TiPtS2Se2 in P2/m; PBE+D3(BJ); ρ_calc: 6.510 g/cm³; average nearest-neighbor distance: 2.457 Å; unit cell dimension a: 5.682 Å; length of lattice vector b: 3.546 Å; lattice constant c: 5.903 Å; conventional unit-cell parameter β: 94.18 deg
tetragonal BaGa2ZrO6 in No. 123; GGA-PBEsol; ρ_calc: 6.864 g/cm³; average nearest-neighbor distance: 2.053 Å; unit cell dimension a: 3.818 Å; lattice constant c: 7.702 Å; average of the 6 shortest interatomic distances from the Ga site: 1.930 Å
BaAl2SnO6 in R32, at 6 GPa; GGA-PBEsol; calculated energy band gap: 0.28 eV
tetragonal Mg2SSe in No. 115, +0.8% [001] uniaxial strain; LDA; strain energy per atom: 0.124 meV per atom; uniaxial tensile stress (negative in compression): 0.209 GPa
tetragonal BaSc2ZrO6 in No. 123; rigid-ion Morse (force field); lowest q = 0 optical phonon frequency ν_opt (minus sign if imaginary): -216.8 cm^-1
Ge2Si3 in R3m; LDA; orientationally averaged effective hole mass (harmonic average): 0.139 m_e
BaCuP in P63/mmc; GGA-PBEsol; electronic density of states near the Fermi level (within about 0.2 eV): 0.152 states/eV per atom
2H-SiC in P63mc, -0.75% biaxial strain in the (10-10) plane; GFN1-xTB (tight binding); average volume per atom: 11.2 Å^3/atom; vs measured: unstrained SiC (P63mc): volume = 10.34 Å³/atom (diffraction)
hexagonal GeZrN2 in No. 187; PET-OMAD-S (machine-learned potential); lowest q = 0 optical phonon frequency ν_opt (minus sign if imaginary): -127.4 cm^-1
cubic thallium hexachlorostannate in No. 225, (001) plane strained biaxially by -2.4%; r²SCAN; strain energy per atom: 3.030 meV per atom; average in-plane stress (tensile positive): -0.780 GPa
tetragonal ZrRuNiSi2 in No. 119; GGA-PBE; unit cell dimension a: 3.836 Å; lattice constant c: 9.988 Å; ρ_calc: 6.939 g/cm³; average nearest-neighbor distance: 2.457 Å
hcp Co in P63/mmc, +0.8% biaxial strain in the (0001) plane; MEAM (force field); lowest q = 0 optical phonon frequency ν_opt (minus sign if imaginary): 159.0 cm^-1
orthorhombic CdHgZnS3 in No. 44; PET-OMat-S (machine-learned potential); enthalpy of formation: -0.51 eV atom⁻¹
Ta2Nb2Se3STe4, 2D sheet; GGA-PBEsol (remark: doubtful); work function φ: 5.16 eV
tetragonal K2ReF4Cl2 in No. 123, P = 4.5 GPa; vdW-DF-cx; spin polarisation near the Fermi level: -13.07 %; largest atomic spin magnetic moment: 2.167 μ_B
CdZnI4, 2D sheet; GGA-PBEsol; average nearest-neighbor distance: 2.859 Å; geometric thickness (center to center of the outermost atoms): 3.357 Å; unit cell dimension a: 4.108 Å; length of lattice vector b: 7.158 Å; average of the 3 shortest interatomic distances from the I site: 2.898 Å
SnGePb14 in P-4m2; GGA-PBEsol; average volume per atom: 39.5 Å^3/atom
rhombohedral KLiNb2O6 in No. 160; GGA-PBEsol (remark: doubtful); orientationally averaged effective hole mass (harmonic average): 2.069 m_e
trigonal SbAlPAs in No. 156; PBE+D3; average volume per atom: 27.2 Å^3/atom
layered perovskite rubidium lanthanum tantalate, biaxially strained by +3% in the (110) plane, cell otherwise fixed; GGA-PBEsol; calculated energy band gap: 2.13 eV; vs measured: unstrained RbLaTa2O7 (P4/mmm): band gap = 3.88 eV (powder, diffuse reflectance)
MgZnO2 in Cm; r²SCAN (remark: doubtful: it includes the strain energy of another functional's geometry); enthalpy of formation: -2.30 eV atom⁻¹
tetragonal LaMn2Si2 in No. 139; GGA-PBE; directionally averaged resistivity–mean free path product: 17.44 10⁻¹⁶ Ω m²; bulk resistivity × MFP, basal plane: 24.30 10⁻¹⁶ Ω m²; ρλ figure of merit for c-axis transport: 11.15 10⁻¹⁶ Ω m²
4H hexagonal metallic silver, +0.75% [1-100] uniaxial strain; SCC-DFTB (tight binding); electronic density of states near the Fermi level (within about 0.2 eV): 0.346 states/eV per atom; ⟨v_F⟩: 11.29 10⁵ m/s; strain energy per atom: 0.207 meV per atom; uniaxial tensile stress (negative in compression): 0.440 GPa
cubic CaTiO3 in Pm-3m; GGA-PBE; average volume per atom: 11.8 Å^3/atom; vs measured: CaTiO3 (Pnma): volume = 11.17 Å³/atom (298 K, diffraction)